Compound, Space group, System, Method, Remark, Result, expt.
AlNi2Pd, "P4/mmm, No. 123", -, v2-sregTM, -, magnetic moment per atom 0.19 μ_B/atom, -
Rh3TiZr2, "Immm, No. 71", -, r2SCAN, -, volume per atom 17.0 Å³ per atom, -
Rh3W, "P63/mmc, No. 194", -, WC, -, DOS within ~0.2 eV of EF 0.747 states/eV per atom, -
Cs2F6Si, "Fm-3m, No. 225", (111)-plane biaxial strain: +2%, PET-OMat-S (machine-learned potential), -, volume per atom 21.0 Å³ per atom, unstrained Cs2F6Si (Fm-3m): volume = 19.52 Å³/atom (diffraction)
Ge2Ir7Si2, "P3m1, No. 156", -, PBEsol, -, volume per atom 15.0 Å³ per atom, -
C2H4N2S2, P21/c, -, G0W0+BSE, -, ground-state direct-exciton binding energy 1.335 eV; refractive index at 589 nm including excitonic effects 2.131, -
C2HCl5, "Pnma, No. 62", uniaxial strain ε = +2.4% along [001], r2SCAN+D4, -, hole effective mass mh* harmonically averaged over directions 4.006 m_e, -
Al4CO4, "Cmc21, No. 36", (001)-plane biaxial strain: -1%, G0W0+BSE, -, refractive index at 589 nm including excitonic effects 1.851, "unstrained Al4CO4 (orthorhombic): refractive index = 2.01 (at 589 nm, greatest principal value)"
Y2TeS, P63/mmc, -, HSE06, without LO-TO splitting, top zone-centre optical mode 318 cm^-1, -
Mn2MoN, "P-6m2, No. 187", -, N12, -, volume per atom 10.3 Å³ per atom, -
Mg2SSe4Zn3, "R3m, No. 160", (10-10)-plane biaxial strain: +1.5%, HSE06, -, calculated E_gap 2.54 eV, -
GaSe4Sr2, "P21/c, No. 14", -, TASK, -, hole effective mass mh* harmonically averaged over directions 1.781 m_e, -
monoclinic BiO3Sr, -, -, r2SCAN, -, average electron effective mass 0.37 m_e, -
NiV8, "I4/mmm, No. 139", -, r2SCAN+rVV10, -, heat of formation -0.07 eV/atom, -
Fe6GaTl, P4/mmm, -0.75% biaxial strain in the (001) plane, LDA, -, DOS within ~0.2 eV of EF 0.572 states/eV per atom; spin polarization near the Fermi level -11.88 %; largest on-site spin moment 2.353 μB; magnetocrystalline anisotropy energy E_MCA (positive favors an easy axis) 0.051 meV per atom; magneto-crystalline anisotropy energy (MAE) per volume (positive values favour an easy axis) 0.678 MJ/m³; mL (most magnetic element) 0.070 μB, -
Al4CoRu2, "R-3m, No. 166", -, vdW-DF3-opt1, -, DOS within ~0.2 eV of EF 0.501 states/eV per atom, -
Ag2CuSn, "Fm-3m, No. 225", 4 GPa, r2SCAN, -, volume per atom 16.8 Å³ per atom, -
PtS2SnTe2, "Imm2, No. 44", +2% axial strain along [010] at fixed cross-section, HSE06, doubtful, calculated E_gap 0.23 eV, -
Fe5Ru4Si3, "Imm2, No. 44", -, HISS, -, DOS within ~0.4 eV of EF 0.128 states/eV per atom; spin polarization near the Fermi level 42.97 %; largest on-site spin moment 3.437 μB, -
ordered Zn0.5Cd0.5P4, "P-1, No. 2", -, HSE06, doubtful: it includes the strain energy of another functional's geometry, heat of formation -0.12 eV/atom, -
Ni2RuAl4, R3m, -, HSE06, -, volume per atom 13.5 Å³ per atom, -
PtV2S6, C2/m, -, TASK, -, DOS within ~0.2 eV of EF 0.159 states/eV per atom, -
Ag6CaSi2, "P4/mmm, No. 123", -, HSE06, -, B0 82 GPa, -
Ag2Au3MgSc, "C2, No. 5", -, PBEsol, -, DOS within ~0.2 eV of EF 0.441 states/eV per atom; modulus of rigidity (Hill average) 29.24 GPa; VRH-averaged elastic modulus E 80.91 GPa; ν_VRH 0.384; longitudinal sound velocity vl (polycrystalline) 3.662 km/s; polycrystalline shear wave velocity 1.591 km/s, -